Benchmark for CeRu2Al10 (Cmcm)

Volume. Measurements give 16.59 Å³/atom (293 K, diffraction). Calculations give 16.29 Å³/atom with r²SCAN.